compound & symmetry & system & functional & remark & result & experiment \\
\hline
CaHg$_{2}$(11$\bar{2}$0) surface & P6/mmm, hexagonal & 4.9 Å film & DFT-r2SCAN & - & mean distance to the nearest neighbour 3.111 Å; distance between the film's outermost nuclei 2.784 Å; shortest distance between two atoms 3.033 Å & - \\
MgCd3S3Se & Pm & neutral Cd vacancy (site 1 of 3), 32-atom cell & DFT-HSE06 & doubtful & net spin moment of the cell 2 μB & - \\
scheelite-type CaMoO$_{4}$ & I4$_{1}$/a, tetragonal & molybdenum-site lutetium ($\mathrm{Lu_{Mo}}$), 25% Lu & HISS & doubtful & calculated widest gap near the Fermi level 1.703 eV & undoped CaMoO4 (tetragonal scheelite, I41/a): band gap = 4.5 eV (single crystal, optical absorption) \\
ScSiTe3 & P-31m & - & r2SCAN+D3(BJ) & - & formation energy -0.81 eV/atom & - \\
A15 V$_{3}$Pt & Pm$\bar{3}$n, cubic & platinum-site chromium ($\mathrm{Cr_{Pt}}$), 1 in 8 & DFT-HSE06 & - & density of states within about 0.4 eV of the Fermi level 0.670 states/eV per atom & - \\
Ta$_{3}$In & P4/mmm, tetragonal & - & PET-OMAD-S (machine-learned potential) & - & volume 18.4 Å³/atom & - \\
Ti$_{2}$GeO$_{6}$(001) surface & C2/c, monoclinic & 10.1 Å film & DFT-HSE06 & - & ionization energy 8.62 eV & - \\
Tl2Au4S3 & Pmmn & Pb substituting for Au (site 2 of 2), 1 in 16 & DFT-HSE06 & - & calculated widest gap near the Fermi level 1.276 eV; calculated gap between filled and empty levels 0.000 eV & undoped Tl2Au4S3 (phase not stated): band gap = 1.63 eV (direct) \\